Compound  Symmetry  System  Method  Remark  Result  experimental value
MgPb₄S₂Se₃  R3m, rhombohedral  (112̄0) facet, film 8.3 angstroms in thickness  vdW-DF2  doubtful: the cells may differ in a second way, such as a distortion that only some of them made, so their differences needn't come from the stated change  IP 4.99 eV  -
Rb₂CaSn₂Se₄  C2/m, monoclinic  (0 1 0) facet, film 4.2 angstroms in thickness  HSE06 hybrid DFT  -  conduction band minimum below the vacuum level 3.12 eV  -
Ti2TaRu6Al3  P-3m1  neutral Ti vacancy, 36-atom cell  r2SCAN meta-GGA  -  average outward displacement of the defect's nearest neighbors -0.070 Å; largest host-atom relaxation distance 0.150 Å  -
Mg4In5Ga  P-1  -  r2SCAN+D3(BJ)-ATM  -  density of states N(E) averaged over approximately EF ± 0.2 eV 0.338 states/eV per atom  -
Sr₃GeO₅  I4/mcm, tetragonal  B dopant on a Ge site (BGe), 1 in every 4 substituted  r2SCAN+D3(BJ)-ATM  -  energy of substitution 0.09 eV  -
WAlO₄  Cmmm, orthorhombic  (0 1 0) facet, film 13.3 angstroms in thickness  DFT (PBEsol)  -  vacuum work function 5.14 eV  -
HfTi₄S₄Se₆  P3m1, trigonal  -  HISS  -  density of states N(E) averaged over approximately EF ± 0.4 eV 0.084 states/eV per atom  -
MnGaSn  I4/mmm, tetragonal  -  v2-sregTM  -  calculated energy band gap 0.00 eV  -
CaRuGa2  R-3m  Co substituting for Ru, 1 in 8  HSE06 hybrid DFT  -  density of states N(E) averaged over approximately EF ± 0.4 eV 0.386 states/eV per atom  -
Y₂Co₅Ni₅  Pmmm, orthorhombic  Pt dopant on a Ni site (PtNi) (next to 4 Co and 4 Ni), 1 in every 10 substituted  HSE06 hybrid DFT  doubtful: the cells may be in different spin or electronic states, so their differences needn't come from the stated change  density of states N(E) averaged over approximately EF ± 0.4 eV 0.322 states/eV per atom; degree of spin polarisation around EF -21.62 %; total magnetization of the cell 21.95 μB; largest on-site spin moment 2.172 μB  -
WPt₆In  P4/mmm, tetragonal  neutral antisite W on the In sublattice (WIn), 32-atom supercell, elemental reference states  MS1  doubtful: it includes the strain energy of another functional's geometry  ΔEf 2.07 eV  -
MoO2  -  (111) film, about 8 Å thick  MGGAC  -  IP 5.55 eV  -
Ta₅W₆Mo  Immm, orthorhombic  neutral antisite Ta on the W sublattice (TaW) (next to 1 Mo and 7 Ta), 24-site supercell  HSE06 hybrid DFT  -  density of states N(E) averaged over approximately EF ± 0.4 eV 0.564 states/eV per atom  -
Cu3AgP4Se4  Pm  -  r2SCAN meta-GGA  -  average distance between Cu and its 4 nearest neighbours 2.365 Å; average distance between Ag and its 4 nearest neighbours 2.565 Å  -
HfTaS₂Se₂  P2/m, monoclinic  -  r2SCAN+D3(BJ)  -  cell volume per atom 22.1 Å3/atom  -
B20 CrGe  -  -  DFT (PBEsol)  -  cell length a 4.700 Å; calculated density 7.971 g/cc; avg. NN distance rNN 2.379 Å; shortest interatomic distance d_min 2.379 Å  a = 4.798 Å
TlCr3Se5  P-1  -  r2SCAN meta-GGA  -  density of states N(E) averaged over approximately EF ± 0.4 eV 0.096 states/eV per atom; degree of spin polarisation around EF 96.03 %; largest on-site spin moment 3.129 μB  -
SnAt2  P63mc  sheet, 2 layers  LDA (VWN)  -  calculated energy band gap 1.29 eV  -
SrCaAs₂P₄  P1, triclinic  -  PET-OMAD-S (machine-learned potential)  -  enthalpy of formation -0.61 eV per atom  -
Sc₃Co₂In₄  P6̄, hexagonal  neutral antisite Co on the Sc sublattice (CoSc), 27-site supercell  r2SCAN meta-GGA  -  largest host-atom relaxation distance 0.134 Å  -
Cd₆ZnSTe₆  P1, triclinic  Cu dopant on a Cd site (CuCd) (site 3 of 6), 1 in every 12 substituted  DFT-LDA  doubtful: it includes the strain energy of another functional's geometry  energy of substitution 1.05 eV  -
PtPd₃Te₈  P3̄m1, trigonal  Fe dopant on a Pd site (FePd) (site 2 of 2), 1 in every 9 substituted  vdW-DF2  -  density of states N(E) averaged over approximately EF ± 0.4 eV 0.501 states/eV per atom  -
AuGaSe2  P42/m  I substituting for Se, 1 in 16  r2SCAN+D4  -  energy of substitution 1.42 eV  -
YZrPSe  R3m, rhombohedral  (112̄0) facet, film 3.8 angstroms in thickness  r2SCAN meta-GGA  -  γ_surf 1.22 J/m2  -
Ir₅Al₆  Immm, orthorhombic  (0 0 1) facet, film 19.0 angstroms in thickness  DFT (PBEsol)  doubtful: the k-mesh, or the interpolation on it, may be too coarse  vacuum work function 4.84 eV  -
ordered NbAs₀.₅P₀.₅  P1, triclinic  neutral antisite P on the Nb sublattice (PNb) (site 1 of 4), 24-atom supercell, elemental reference states  r2SCAN meta-GGA  -  ΔEf 4.02 eV  -
Cs₂LiCrBr₆  P3̄m1, trigonal  (101̄0) facet, film 19.3 angstroms in thickness  r2SCAN meta-GGA  -  conduction band minimum below the vacuum level 3.67 eV  -
Cu₂SnTeS₂  Cc, monoclinic  -  SevenNet-0 (machine-learned potential)  -  polycrystalline shear modulus in the Voigt-Reuss-Hill approximation 12.76 GPa; E_Hill 35.37 GPa; max. Γ phonon freq. (computed cell) 272.3 cm⁻¹; energy relative to the composition-weighted average of Cu₂SnS₃ and Cu₂SnTe₃ in their Cc forms 27.89 meV per atom; Poisson's ratio (Hill) 0.387; longitudinal acoustic velocity (polycrystalline average) 3.635 km s⁻¹  -
Sc₂SiSe  R3̄m, rhombohedral  (101̄0) facet, film 10.9 angstroms in thickness  HSE12s  doubtful: it includes the strain energy of another functional's geometry  γ_surf 1.73 J/m2  -
MgZnO2  Cmmm  Cl substituting for O (site 3 of 4), 1 in 12  r2SCAN meta-GGA  -  energy of substitution 5.35 eV  -
B20 PtAl  P213  Mg substituting for Al, 25% Mg  DFT (PBEsol)  -  density of states N(E) averaged over approximately EF ± 0.4 eV 0.364 states/eV per atom  -
NiPdIr₄Si₄  C2/m, monoclinic  -  DFT (PBEsol)  -  density of states N(E) averaged over approximately EF ± 0.4 eV 0.439 states/eV per atom; polycrystalline shear modulus in the Voigt-Reuss-Hill approximation 53.65 GPa; E_Hill 149.3 GPa; max. Γ phonon freq. (computed cell) 431.0 cm⁻¹; energy relative to the composition-weighted average of NiIr₂Si₂ and PdIr₂Si₂ in their P3̄m1 forms 6.141 meV per atom; Poisson's ratio (Hill) 0.392  -